Simulation summary

HfTi2P [Cmcm]; r2SCAN meta-GGA; cell volume per atom: 16.5 A^3/atom
Mn₂ZnGa [P4/mmm]; r2SCAN meta-GGA; cell volume per atom: 14.2 A^3/atom
SbAs₃Te₆ [Cm]; HSEsol; cell volume per atom: 29.3 A^3/atom
Bi₃O₃Se [R3̄]; r2SCAN meta-GGA; cell volume per atom: 21.1 A^3/atom
HfSi₂O₆ [P4₂/mnm]; r2SCAN meta-GGA; cell volume per atom: 9.3 A^3/atom
ordered ZnTe₀.₇₅Se₀.₂₅ [R3m]; r2SCAN meta-GGA; cell volume per atom: 27.1 A^3/atom
Mg6SeS5 [C2/m]; r2SCAN meta-GGA; cell volume per atom: 18.1 A^3/atom
Co₃AlSi₅ [Imm2]; r2SCAN meta-GGA; cell volume per atom: 12.9 A^3/atom
aluminum tetraoxycarbide [Cmc2₁]; r2SCAN meta-GGA; cell volume per atom: 12.4 A^3/atom [expt.: volume 12.46 Å³/atom (diffraction)]
LiV(HPO₄)(PO₄) [Pc]; r2SCAN+U; cell volume per atom: 10.4 A^3/atom
CuAlSnSe4 [I-4]; r2SCAN+rVV10; cell volume per atom: 24.6 A^3/atom
NbV2P [P42/n]; r2SCAN meta-GGA; cell volume per atom: 14.1 A^3/atom
indium sesquioxide [Pbcn]; HSE06 hybrid DFT; cell volume per atom: 12.3 A^3/atom [expt.: In2O3 (R-3c): volume 12.61 Å³/atom (diffraction)]
TiTa₂Mo [Immm]; r2SCAN meta-GGA; cell volume per atom: 17.1 A^3/atom
YRu3B2 [P6/mmm]; GGA-PBEsol; cell volume per atom: 12.9 A^3/atom [expt.: volume 13.13 Å³/atom (diffraction)]
TlFe₂Cl₆ [C2/c]; r2SCAN meta-GGA; cell volume per atom: 31.2 A^3/atom
Nb₄InC₂ [Cmcm]; r2SCAN meta-GGA; cell volume per atom: 14.9 A^3/atom
Ga₂TeSe₂ [I4₁md]; r2SCAN meta-GGA; cell volume per atom: 29.2 A^3/atom [expt.: volume 28.26 Å³/atom (diffraction)]
CuCdAlTe₃ [Cm]; r2SCAN+rVV10; cell volume per atom: 29.4 A^3/atom
NaSc₂S₃ [P3̄m1]; r2SCAN meta-GGA; cell volume per atom: 19.2 A^3/atom
TiGe2O6 [P42/mnm]; r2SCAN+U+rVV10; cell volume per atom: 9.7 A^3/atom
AgZn₂InTe₄ [I4̄]; r2SCAN+rVV10; cell volume per atom: 30.7 A^3/atom
alpha-quartz-type gallium orthoarsenate [P3₁21]; r2SCAN meta-GGA; cell volume per atom: 13.8 A^3/atom [expt.: volume 13.63 Å³/atom (293 K, diffraction)]
BaTiOF₄ [Pbcm]; HSE06 hybrid DFT; cell volume per atom: 14.3 A^3/atom [expt.: volume 14.02 Å³/atom (diffraction)]